Computed values

1. FeInO3 (iron indium oxide) [#155]: DFT (PBEsol) cell volume per atom 11 A^3/atom [measured: FeInO3 (P63/mmc): volume 11.67 Å³/atom (296 K, diffraction)]